First-principles data

We ran PET-MAD-S 1.6 (machine-learned potential) on MgCaSrPSb [Cmc2$_{1}$, No. 36] and found that its B$_{0}$ is 41 GPa. We ran GGA-PBEsol on TaMo6 [R-3m] and found that its B$_{0}$ is 271 GPa. When B2 ruthenium aluminide [Pm$\bar{3}$m, No. 221] is calculated with PET-OMAD-S (machine-learned potential), the B$_{0}$ is 205 GPa. Measurements on it find a bulk modulus of 208 GPa (polycrystal, experimental column of Table 8). When Zr$_{3}$SiC [Pm$\bar{3}$m, No. 221] is calculated with SevenNet-l3i5 (machine-learned potential), the B$_{0}$ is 141 GPa. When Ni$_{8}$YLaGe$_{2}$ [Immm, No. 71] is calculated with GGA-PBEsol, the B$_{0}$ is 157 GPa. When Ag$_{3}$Pt$_{5}$ [Cmmm, No. 65] is calculated with EAM (force field), the B$_{0}$ is 224 GPa. We ran GGA-PBEsol on Ga4AlN5 [R3m] and found that its B$_{0}$ is 191 GPa. When W2MoGeC4 [P3m1] is calculated with PET-OMat-S (machine-learned potential), the B$_{0}$ is 209 GPa. We ran PBEsol+SOC on SnRbH [P2$_{1}$/m, No. 11] and found that its B$_{0}$ is 14 GPa. We ran MACE-MPA-0 (machine-learned potential) on YAg$_{5}$ [P4/mmm, No. 123] and found that its B$_{0}$ is 73 GPa. When Cd$_{5}$PbTe$_{2}$S$_{4}$ [P1, No. 1] is calculated with PET-OMAD-S (machine-learned potential), the B$_{0}$ is 44 GPa. We ran GGA-PBEsol on TiLaAs [P4/nmm, No. 129] and found that its B$_{0}$ is 78 GPa.